According to r2SCAN meta-GGA, Sc7TaMo12O48 in P1 has a volume of 18 Å³ per atom.
At the r²SCAN+rVV10 level, orthorhombic Tl$_{2}$Cu$_{2}$SnS$_{4}$ in Ibam, #72 shows a volume of 22 Å³ per atom. Measurements on Tl2Cu2SnS4 (Ibam) find a volume of 22.58 Å³/atom (175 K, diffraction).
According to r2SCAN meta-GGA, hexagonal La$_{2}$InN in P6$_{3}$/mmc, #194 has a volume of 26 Å³ per atom.
According to r2SCAN meta-GGA, orthorhombic Sc$_{2}$CoP in Amm2, #38 has a volume of 17 Å³ per atom.
At the r2SCAN meta-GGA level, Hf2InGa2 in P4/mbm shows a volume of 19 Å³ per atom.
According to r²SCAN+rVV10, KHo2CuSe4 in Cmcm has a volume of 25 Å³ per atom. Measurements on it find a volume of 25.16 Å³/atom (diffraction).
At the r²SCANh level, tetragonal Ag$_{8}$Cd$_{15}$Al$_{8}$SnS$_{32}$ in I-4, #82 shows a volume of 23 Å³ per atom.
At the HSE06+D3 level, chalcopyrite ZnGeP$_{2}$ in I-42d, #122 shows a volume of 19 Å³ per atom. Experimentally, it has a volume of 20.05 Å³/atom (diffraction).
According to r2SCAN meta-GGA, Sc2Au2Sn in P4/mbm has a volume of 20 Å³ per atom.
According to HSEsol, orthorhombic Ba$_{4}$Ga$_{6}$O$_{13}$ in Iba2, #45 has a volume of 15 Å³ per atom.
According to r2SCAN meta-GGA, orthorhombic Sc$_{2}$W$_{3}$Si$_{4}$ in Pnma, #62 has a volume of 15 Å³ per atom.
At the r2SCAN meta-GGA level, Ga6Ni4Nd in P-6m2, #187 shows a volume of 15 Å³ per atom.
At the r2SCAN meta-GGA level, tetragonal BaZnBiAs in I4/mmm, #139 shows a volume of 29 Å³ per atom.
According to r2SCAN meta-GGA, Ca2Pd4Ge3 in Cmce has a volume of 18 Å³ per atom.
According to r2SCAN meta-GGA, cubic NaMg$_{31}$Ge$_{16}$ in I-43m, #217 has a volume of 22 Å³ per atom.
According to r²SCAN+rVV10, monoclinic K$_{3}$GeTe$_{3}$ in C2/c, #15 has a volume of 37 Å³ per atom. In experiments on it, the volume is 37.66 Å³/atom (diffraction).
At the r2SCAN meta-GGA level, Nd2CuO4-type La$_{2}$PdO$_{4}$ (no spin) shows a volume of 15 Å³ per atom. Experiment gives La2PdO4 (I4/mmm) a volume of 14.82 Å³/atom (diffraction).
At the r2SCAN meta-GGA level, hexagonal V$_{5}$Ge$_{3}$B in P6$_{3}$/mcm, #193 shows a volume of 13 Å³ per atom.
According to r2SCAN meta-GGA, tetragonal Y$_{4}$ZrRh$_{5}$ in P4/mmm, #123 has a volume of 20 Å³ per atom.
According to r2SCAN meta-GGA, ilmenite-type ZnTiO3 in R-3 has a volume of 10 Å³ per atom.
According to r2SCAN meta-GGA, Zr10Al6N in P-31m (no spin) has a volume of 20 Å³ per atom.
According to r²SCANh, monoclinic YGa$_{7}$Al$_{24}$N$_{32}$ in Cm, #8 has a volume of 11 Å³ per atom.
According to r2SCAN meta-GGA, orthorhombic Sr$_{24}$Sb$_{8}$Po(BO$_{2}$)(BO$_{3}$)$_{7}$ in Amm2, #38 has a volume of 22 Å³ per atom.
According to r2SCAN meta-GGA, MoP2 in Cmc21 has a volume of 15 Å³ per atom.
According to r²SCAN+rVV10, sulvanite Cu$_{3}$NbTe$_{4}$ in P-43m, #215 has a volume of 26 Å³ per atom.
According to HSE06 hybrid DFT, BaGe4O9 in P321 has a volume of 13 Å³ per atom. Experiment gives BaGe4O9 (P3) a volume of 13.17 Å³/atom (diffraction).
At the r2SCAN meta-GGA level, Bi2Si2O7 in C2/m shows a volume of 14 Å³ per atom.
At the r2SCAN meta-GGA level, orthorhombic La$_{3}$Cu$_{9}$Al$_{2}$ in Immm, #71 shows a volume of 18 Å³ per atom.
According to r²SCAN+rVV10, hexagonal MgGa$_{5}$ in P6/mmm, #191 has a volume of 19 Å³ per atom.
At the r2SCAN meta-GGA level, rhombohedral ScAl$_{3}$ in R-3m, #166 shows a volume of 17 Å³ per atom.
According to r2SCAN meta-GGA, GdAu in Pm-3m has a volume of 24 Å³ per atom. As measured, GdAu (Pm-3m) has a volume of 23.35 Å³/atom (diffraction).
According to HSE06 hybrid DFT, orthorhombic CsErZnTe$_{3}$ in Cmcm, #63 has a volume of 37 Å³ per atom. In the lab, it shows a volume of 35.01 Å³/atom (153 K, diffraction).